Task: estimate the PBE+D3(BJ) result for SnMoSe2Te2 [P-6m2].
Answer: volume 23.9 Å³ per atom

Task: estimate the r2SCAN result for Pb2SnTiO6 [P4mm].
Answer: volume 13.3 Å³ per atom

Q: What does PBE give for Sn3GeSi2 [Imm2]?
A: The volume is 28.5 Å³ per atom.

Q: What does PBEsol give for Ti4Si3Ge [P2/m] (-1.6% [001] uniaxial strain)?
A: The volume is 14.5 Å³ per atom.

In experiments on In (I4/mmm), the volume is 26.14 Å³/atom (diffraction).
Q: What does PBEsol give for In [Pm-3m]?
A: The volume is 27.3 Å³ per atom.

Q: What does PBE give for MgZn3O4 [Cm]?
A: The volume is 12.3 Å³ per atom.

Task: estimate the PBEsol result for Ag3Pt [Pm-3m].
Answer: volume 16.1 Å³ per atom

Task: estimate the PET-OMat-S (machine-learned potential) result for Ga3PAsSb [P3m1].
Answer: volume 24.8 Å³ per atom

Task: estimate the r2SCAN result for HfTi3N4 [C2/m] (biaxial ε_∥ = -2%, (100) plane).
Answer: volume 9.8 Å³ per atom

Q: What does PBE give for Ir3Pt [Cmmm]?
A: The volume is 14.8 Å³ per atom.

Q: What does r2SCAN give for SnSi11 [P-4m2] (biaxial ε_∥ = +1%, (001) plane)?
A: The volume is 21.4 Å³ per atom.

Task: estimate the MACE-MPA-0 (machine-learned potential) result for LiAsF4 [Cmmm] (at 8 GPa).
Answer: volume 11.2 Å³ per atom

Task: estimate the LDA result for Pb3F5I [Cmc21] (at 4.5 GPa).
Answer: volume 17.3 Å³ per atom

Task: estimate the rev-vdW-DF2 result for Pb4S2SeTe [Pm].
Answer: volume 29.8 Å³ per atom

Q: What does LDA give for tin disulfide (SnS2) [I-42d] (biaxial ε_∥ = -3%, (100) plane)?
A: The volume is 24.2 Å³ per atom.

As measured, MoNi4 (I4/m) has a volume of 11.66 Å³/atom (diffraction).
Q: What does MACE-MPA-0 (machine-learned potential) give for beta-MoNi4?
A: The volume is 11.8 Å³ per atom.

Task: estimate the PET-MAD-S 1.6+D3(BJ) (machine-learned potential) result for GaInN2 [P-4m2] (at 1.5 GPa).
Answer: volume 13.1 Å³ per atom

Q: What does PBE give for HfZrN2 [P-6m2] (+1.2% [0001] uniaxial strain)?
A: The volume is 12.0 Å³ per atom.

Q: What does r2SCAN give for HgCdSeTe [Pmm2]?
A: The volume is 32.3 Å³ per atom.

Task: estimate the r2SCAN result for IrCo2NiSi4 [Pm].
Answer: volume 12.3 Å³ per atom

Q: What does r2SCAN give for Th2Al [I4/mcm]?
A: The volume is 28.2 Å³ per atom.

Task: estimate the r2SCAN result for Ga3AlN4 [Cm].
Answer: volume 11.1 Å³ per atom

Task: estimate the PET-OMat-S (machine-learned potential) result for WRu2 [P-3m1].
Answer: volume 14.9 Å³ per atom

Q: What does r2SCAN+D3(BJ) give for Mo3ReS4Te4 [Pm] (+2.4% biaxial strain in the (001) plane)?
A: The volume is 21.9 Å³ per atom.